formula & symmetry & system & method & remark & result & experiment \\
\hline
NiAl$_{3}$ (11$\bar{2}$0) & R$\bar{3}$m & t$_{film}$ = 7.2 Å & DFT-PBE & - & work function 4.23 eV & - \\
ordered W$_{0.5}$Mo$_{0.5}$Se$_{2}$ & Cm & nanosheet, 2 monolayers & r2SCAN+D3(BJ) & - & calculated VBM–CBM gap 1.37 eV & W0.5Mo0.5Se2 (monolayer, P63/mmc): optical gap = 1.65 eV (monolayer, 12 K, photoluminescence) \\
CdMn$_{3}$Te$_{4}$ & P$\bar{3}$m1 & - & PET-OMat-S (machine-learned potential) & not the ground state & bulk modulus B$_{0}$ 37 GPa & - \\
4Ha-NbSe$_{2}$ & - & - & PBE+D3(BJ) & doubtful & electronic DOS in a window of about ±0.4 eV centered on the Fermi energy 0.704 states/eV per atom & - \\
Co3RhAl4 & Im-3m & Fe substituting for Al, 1 in 16 & PW91 & doubtful: it includes the strain energy of another functional's geometry & ΔE$_{sub}$ 1.40 eV & - \\
InAlPAs & P3m1 & - & SevenNet-0 (machine-learned potential) & - & Voigt–Reuss–Hill shear modulus 26.40 GPa; isotropic Young's modulus in the Voigt–Reuss–Hill (VRH) scheme 69.79 GPa; elastic constant C$_{11}$ 101.1 GPa; elastic constant C$_{12}$ 50.46 GPa; elastic constant C$_{13}$ 42.77 GPa; elastic constant C$_{33}$ 113.6 GPa & - \\
MgTa2O6 & Pmn21 & P substituting for O (site 4 of 4), 1 in 24 & r2SCAN+D3(BJ) & - & ΔE$_{sub}$ 7.24 eV & - \\
Ti2Mo5 & C2/m & - & MACE-MPA-0 (machine-learned potential) & - & Voigt–Reuss–Hill shear modulus 79.52 GPa; isotropic Young's modulus in the Voigt–Reuss–Hill (VRH) scheme 214.9 GPa; ν$_{H}$ 0.351; isotropic aggregate V$_{P}$ 6.347 km/s; S-wave velocity of the polycrystalline material 3.040 km/s; Debye temperature from elastic wave velocities 405.0 K & - \\